Simulation summary

[DFT-PBE] CdZnSeTe in P3m1, -4.5% uniaxial strain along [1-100]: mean transverse strain = 1.400 %
[SCAN] In2S3, sheet: electron affinity = 5.85 eV
[revPBE] bcc Ni: magnetic moment = 0.56 μB per atom; vs experimental value: Ni (bcc, Im-3m): saturation moment per atom 0.52 μB (film under 3.5 nm thick on GaAs(001))
[WC] CuAl2-type Ta2Ni in I4/mcm, tetragonal (remark: doubtful: it includes the strain energy of another functional's geometry): formation energy = -0.25 eV per atom
[DFT-PBEsol] chalcopyrite LiInSe2 in I-42d (remark: doubtful): lattice constant c = 11.67 Å; vs experimental value: a = 5.807, c = 11.81 Å (powder)
[DFT-PBE] TiNbS4 (titanium niobium sulfide), 2D sheet: magnetic moment = 0.17 μB per atom
[DFT-PBE] FePt2Ni9 in P4/mmm, +1% biaxial strain in the (110) plane: magnetic moment = 0.77 μB per atom
[DFT (LDA)] tetragonal Si2GeSn in P-4m2, tetragonal, -3% uniaxial strain along [001], other dimensions held (remark: without LO-TO splitting): highest zone-center phonon = 381 cm⁻¹
[PET-MAD-S 1.6 (machine-learned potential)] hexagonal delafossite CuScO2: volume = 12.7 Å³ per atom; vs experimental value: volume 12.78 Å³/atom (11 K, diffraction)
[PBE+D3(BJ)+SOC] bromargyrite (AgBr) (remark: without LO-TO splitting): highest zone-center phonon = 88 cm⁻¹; vs experimental value: highest zone-centre phonon 85 cm⁻¹ (25 K, far-infrared reflection)
[PET-MAD-S 1.6 (machine-learned potential)] tetragonal Zn2TeSe in P-4m2, tetragonal, -1% biaxial strain in the (100) plane: energy relative to the unstrained cell = 1.746 meV/atom, mean in-plane stress, positive in tension = -1.084 GPa
[DFT (LDA)] MnFeNi2 in P4/mmm: magnetic moment = 1.82 μB per atom
[DFT-PBE] ErS in F-43m, -2.25% biaxial strain in the (001) plane: density = 5.567 g/cm³, mean distance to the nearest neighbour = 2.685 Å, shortest distance from Er to its first shell of neighbours = 2.685 Å, longest distance from Er to its first shell of neighbours = 2.685 Å, strain normal to the (001) plane = 3.311 %; vs experimental value: unstrained ErS (Fm-3m): density 8.38 g/cm³
[DFT-r2SCAN] monoclinic Nb2MoVO8 (niobium molybdenum vanadium oxide) in Pm, monoclinic, +2% uniaxial strain along [100]: magnetic moment = 0.25 μB per atom
[SevenNet-l3i5 (machine-learned potential)] SnSiO4 in C2: lowest optical phonon at the zone centre (negative if imaginary) = -43.36 cm⁻¹
[PBE+D4] trigonal CdZnO2 (cadmium zinc oxide) in P3m1, trigonal: bulk modulus = 108 GPa
[GFN1-xTB (tight binding)] anatase TiO2 in I4_1/amd, tetragonal, +1.5% shear strain between [100] and [001] (remark: without LO-TO splitting): highest zone-center phonon = 540 cm⁻¹; vs experimental value: unstrained TiO2 (anatase, I41/amd): highest zone-centre phonon 639 cm⁻¹ (powder, Raman)
[DFT-PBE] Co3PtNiSi5 in P4mm: lattice constant a = 2.805 Å, lattice constant c = 14.81 Å, density = 8.136 g/cm³, mean distance to the nearest neighbour = 2.447 Å
[MACE-MPA-0 (machine-learned potential)] rhombohedral LaLuScAlO6 in R3, rhombohedral: formation energy = -3.44 eV per atom
[PBE+rVV10L] orthorhombic La-Sc-Hf compound La2ScHf in Pmm2, orthorhombic (remark: doubtful: it includes the strain energy of another functional's geometry): formation energy = 0.26 eV per atom
[DFT-r2SCAN] monoclinic K2NiGeO4 in Pc, monoclinic: largest spin moment on one atom = 1.670 μB
[DFT-PBE] Sn2SSe, 2D sheet: mean in-plane Young's modulus of the sheet = 26.28 N/m
[PBE+U] Li3AgCr2O6 in C2/m: formation energy = -1.90 eV per atom
[vdW-DF] ThCr2Si2-type BaPd2As2: volume = 23.4 Å³ per atom